DFT results

Q: What does PBEsol0 give for trigonal FeCa2O3 (P-3m1)?
A: The magnetic moment is 0.7 Bohr magnetons per atom.

Task: estimate the PBEsol result for orthorhombic AuPtRhMn (Pmmm).
Answer: magnetic moment 0.0 Bohr magnetons per atom

Q: What does LDA give for tetragonal SnCeMg (I4/mmm) (+3% (100) biaxial strain)?
A: The magnetic moment is 0.3 Bohr magnetons per atom.

Task: estimate the r2SCAN result for cubic PbCoTi2 (F-43m) (constrained to the Ti2CoAl lattice).
Answer: magnetic moment 0.8 Bohr magnetons per atom

Task: estimate the r2SCAN result for cubic Cr3Si (Fm-3m) (-0.8% uniaxial deformation along [001]) (remark: doubtful).
Answer: magnetic moment 0.5 Bohr magnetons per atom

Task: estimate the PBEsol result for Ni2In-type CoMnGe (+0.8% (10-10) biaxial strain).
Answer: magnetic moment 0.9 Bohr magnetons per atom
In experiments on unstrained CoMnGe (P63/mmc), the net moment is 0.927 μB/atom.

Task: estimate the HSE06 result for tetragonal Co3Ni2Rh (P4/mmm) (remark: doubtful: it relaxed to a cell whose proportions differ from the given one's by over 8%).
Answer: magnetic moment 1.4 Bohr magnetons per atom

Q: What does optPBE-vdW give for CrTiAs2 (P-3m1)?
A: The magnetic moment is 0.0 Bohr magnetons per atom.

Task: estimate the HSE06+D3(BJ) result for 1T-VS2 (+2.4% strain along the [11-20] axis, no transverse cell relaxation).
Answer: magnetic moment 0.3 Bohr magnetons per atom

Task: estimate the PBEsol result for orthorhombic NiMnCo2B2 (Fmm2) (under +1.5% shear between [001] and [100]).
Answer: magnetic moment 0.8 Bohr magnetons per atom

Q: What does optB86b-vdW give for trigonal MoNbSeTe3 (P3m1) (+3% (0001) biaxial strain, out-of-plane dimension fixed) (remark: doubtful: a missing or small moment may come from starting with too little spin, or none)?
A: The magnetic moment is 0.0 Bohr magnetons per atom.

Task: estimate the vdW-DF-cx result for cubic AlCoIrZr (F-43m).
Answer: magnetic moment 0.3 Bohr magnetons per atom